Simulation summary

- YInSe2 in R3m: GGA-PBEsol volume 27.3 A^3/atom
- TaWSe₂Te₂ in P3m1, +1% biaxial strain in the (0001) plane: LDA density of states N(E) averaged over approximately EF ± 0.2 eV 0.513 states/eV per atom
- KPbSb in P6₃mc: MGGAC effective mass of electrons 0.21 mₑ
- MoN2 in P63/mmc: PET-OMAD-S (machine-learned potential) orientation-averaged phonon thermal conductivity at 300 K 99.68 W/mK, κL (⊥ c, 300 K) 93.03 W/mK, c-axis phonon thermal conductivity κph at T = 300 K 113.0 W/mK, direction-averaged lattice contribution to the thermal conductivity at 300 K with every element isotopically pure 137.7 W/mK
- BaPtGe₃ in I4mm: HISS+SOC density of states N(E) averaged over approximately EF ± 0.2 eV 0.270 states/eV per atom
- Sr2Mn2OTe2F2 in I4/mmm: SevenNet-l3i5 (machine-learned potential) bulk modulus 61 GPa
- InAl₆Sb₃As₄ in C2/m: HSE density of states N(E) averaged over approximately EF ± 0.4 eV 0.286 states/eV per atom
- L1₂-ordered Pt₃Ag, +1.6% uniaxial strain along [001]: LDA volume 15.0 A^3/atom; vs measured: unstrained Pt3Ag (Pm-3m): volume = 14.83 Å³/atom (diffraction)
- Mg₄SeTe₃ in I-42m, -1.6% biaxial strain in the (001) plane: evGW@r²SCAN calculated energy band gap 4.02 eV
- RbIn2TlSe4 in P-6m2, +2% biaxial strain in the (10-10) plane, other dimensions held: HSE calculated energy band gap 1.42 eV
- SnSi3Ge6 in Cm, at 8 GPa: GGA-PBEsol volume 20.9 A^3/atom
- Ag₃SO₄F in P-43m, -1% uniaxial strain along [110]: SevenNet-l3i5 (machine-learned potential) (remark: without LO-TO splitting) highest Γ-point phonon frequency 955 cm^-1